Computed values

With SevenNet-0 (machine-learned potential), we obtain for NiCu2Al in F-43m a volume of 12 A^3/atom.

Calculations on CoNiSi4 in R-3m (+4.5% uniaxial strain along [0001]) with MACE-MPA-0 (machine-learned potential) yield a volume of 13 A^3/atom.

Calculations on alpha-quartz SiO2 in P3121 (+1.5% biaxial strain in the (0001) plane) with Tersoff (force field) yield a volume of 14 A^3/atom. Experiment gives unstrained SiO2 (P3121) a volume of 12.58 Å³/atom (diffraction).

Calculations on WSeTe in P-6m2 with LDA yield a volume of 22 A^3/atom.

Calculations on TiV3O8 in P2/m (at 10 GPa) with GGA-PBEsol yield a volume of 10 A^3/atom.

Calculations on Hf2SnC MAX phase in P63/mmc with MACE-MPA-0 (machine-learned potential) yield a volume of 17 A^3/atom.

Calculations on TaNb2N3 in Amm2 (-2% uniaxial strain along [100]) with GGA-PBE yield a volume of 11 A^3/atom.

With PET-OMAD-S (machine-learned potential), we obtain for ordered In0.75Ga0.25Sb in Cm a volume of 33 A^3/atom.

With LDA, we obtain for Pb3S2Se in I4/mmm a volume of 26 A^3/atom.

With GGA-PBEsol, we obtain for Hf4TiC5 in Immm (-0.8% biaxial strain in the (100) plane) a volume of 12 A^3/atom.

With PET-OMAD-S (machine-learned potential), we obtain for Cu3SiTe in Pmmm a volume of 17 A^3/atom.

With MACE-MPA-0 (machine-learned potential), we obtain for cubic perovskite BaTiO3 (-0.8% biaxial strain in the (001) plane) a volume of 13 A^3/atom. In the lab, unstrained BaTiO3 (Pm-3m) shows a volume of 12.87 Å³/atom (diffraction).

With GGA-PBEsol, we obtain for Ag2GaAlS4 in Ama2 a volume of 21 A^3/atom.

With MACE-MPA-0 (machine-learned potential), we obtain for ordered Hf0.5Zr0.5O2 in P-4m2 (-3% biaxial strain in the (100) plane) a volume of 11 A^3/atom.

Calculations on Li3Ge2 in P4/mbm with GGA-PBEsol yield a volume of 17 A^3/atom.

With PET-OMat-S (machine-learned potential), we obtain for B2 TiPt in Pm-3m a volume of 16 A^3/atom. In experiments on it, the volume is 16.26 Å³/atom (diffraction).

Calculations on SrBaHfZrO6 in P4/mmm with r²SCAN yield a volume of 14 A^3/atom.

Calculations on TiWC2 in P4/mmm with SevenNet-0 (machine-learned potential) yield a volume of 10 A^3/atom.

With LDA, we obtain for cubic AlF3 a volume of 11 A^3/atom. Experiment gives AlF3 (R-3c) a volume of 10.90 Å³/atom (diffraction).

Calculations on ordered MgS0.5Se0.5 in P3m1 with PW91 yield a volume of 25 A^3/atom.

With CHGNet 0.3.0 (machine-learned potential), we obtain for Y2O3 in P-421c (+2.4% biaxial strain in the (110) plane) a volume of 19 A^3/atom. In the lab, unstrained Y2O3 (Ia-3) shows a volume of 14.89 Å³/atom (diffraction).

With GGA-PBEsol, we obtain for TiNbO4 in R-3m a volume of 10 A^3/atom.

Calculations on InN in F-43m with GGA-PBE yield a volume of 16 A^3/atom. Measurements on InN (P63mc) find a volume of 15.39 Å³/atom (diffraction).

With revTPSS, we obtain for B2NSb in P3m1 a volume of 12 A^3/atom.

Calculations on ordered Hf0.75Ti0.25Ge in Cmmm with MACE-MPA-0 (machine-learned potential) yield a volume of 19 A^3/atom.

With GGA-PBEsol, we obtain for IrAgCd4In2 in R3m a volume of 19 A^3/atom.

Calculations on In2GaAlSbAs3 in Cm (-3% uniaxial strain along [100]) with LDA yield a volume of 26 A^3/atom.

Calculations on TaVO5 in Pmn21 (-0.8% biaxial strain in the (010) plane) with PET-OMAD-S+D3(BJ) (machine-learned potential) yield a volume of 13 A^3/atom. When unstrained TaVO5 (Pnma) is measured, the volume is 16.19 Å³/atom (diffraction).

Calculations on ordered Cd0.75Zn0.25Se in P21 with PET-OMAD-S+D3(BJ) (machine-learned potential) yield a volume of 26 A^3/atom.

Calculations on ZrTi2Si2Ge in Cmmm (at 15 GPa) with PET-OMat-S (machine-learned potential) yield a volume of 15 A^3/atom.

Calculations on rock-salt PbSe in Fm-3m (-3% uniaxial strain along [111]) with WC yield a volume of 28 A^3/atom. Measurements on unstrained PbSe (Fm-3m) find a volume of 28.67 Å³/atom (298 K, diffraction).

Calculations on β′-NbRu (at 12 GPa) with GGA-PBE yield a volume of 15 A^3/atom. As measured, NbRu (P4/mmm) at ambient pressure has a volume of 15.21 Å³/atom (diffraction).